First-principles data

At the DFT-PBE level, TaMoN [P4/nmm] shows a lattice constant a of 3.094 Å and a lattice constant c of 7.842 Å. As measured, TaMoN (P4/nmm) has a = 3.081, c = 7.8 Å (diffraction).
At the rev-vdW-DF2 level, Hf2SSeTe2 [P3m1] shows a lattice constant a of 3.794 Å and a lattice constant c of 12.83 Å.
According to DFT (r2SCAN), a substitutional Al impurity at the Si site in tetragonal ThSiS [I4/mmm] (1/10 substitution) has a lattice constant a of 3.912 Å, a lattice constant c of 17.30 Å, a mean distance from the doped site to its 8 nearest neighbours of 2.955 Å and a change in volume per atom of 0.510 %.
According to DFT-PBEsol, cubic Ti$_2$VPt [Fm-3m] has a lattice constant a of 6.160 Å.
According to DFT (LDA), a substitutional Mn impurity at the Sc site (site 1 of 3) in monoclinic Sc$_5$AlN$_6$ [C2/m] (1/15 substitution) has a lattice constant a of 10.20 Å, a lattice constant b of 3.076 Å, a lattice constant c of 8.712 Å, a mean distance from the doped site to its 6 nearest neighbours of 2.097 Å and a change in volume per atom of -1.937 %.
According to DFT-PBEsol, a substitutional Au impurity at the Cd site (site 1 of 2) in trigonal ordered Cd$_{0.5}$Zn$_{0.5}$S [P3m1] (25% Au-doped) has a lattice constant a of 3.917 Å, a lattice constant c of 12.97 Å, a mean distance from the doped site to its 4 nearest neighbours of 2.414 Å and a change in volume per atom of -1.752 %.
According to DFT-PBEsol, monoclinic ordered Mg$_{0.5}$Zn$_{0.5}$Se [Cm] has a lattice constant a of 15.10 Å, a lattice constant b of 4.087 Å, a lattice constant c of 7.111 Å and a β of the conventional cell of 117.8 °.
According to DFT (r2SCAN), tetragonal YTi$_2$Ga$_4$ [I4/mmm] has a lattice constant a of 6.715 Å and a lattice constant c of 5.453 Å. As measured, it has a = 6.712, c = 5.484 Å (diffraction).
According to PBE+D3(BJ), a substitutional Mo impurity at the W site (site 2 of 2) in orthorhombic TaNbW$_2$S$_8$ [Pmm2] (1/4 substitution) has a lattice constant a of 3.230 Å, a lattice constant b of 11.95 Å, a lattice constant c of 5.605 Å, a mean distance from the doped site to its 6 nearest neighbours of 2.416 Å and a change in volume per atom of -0.092 %.
According to PBE+D3(BJ), a substitutional Fe impurity at the Mo site in hexagonal ordered W$_{0.5}$Mo$_{0.5}$S$_2$ [P-6m2] (+2% biaxial strain in the (0001) plane, 1/4 doping) has a lattice constant a of 3.213 Å, a lattice constant c of 11.96 Å, a mean distance from the doped site to its 6 nearest neighbours of 2.343 Å and a change in volume per atom of -0.533 %.
According to DFT (LDA), monoclinic Ti$_2$IrPtSi$_4$ [Pm] (with +1.5% equibiaxial strain parallel to (100) in the ordered crystal's frame) has a lattice constant a of 4.983 Å, a lattice constant b of 3.988 Å and a lattice constant c of 5.664 Å.
According to DFT (r2SCAN), monoclinic Pt$_3$Ag$_2$ [C2/m] has a lattice constant a of 8.747 Å, a lattice constant b of 4.001 Å, a lattice constant c of 6.227 Å and a β of the conventional cell of 132.7 °.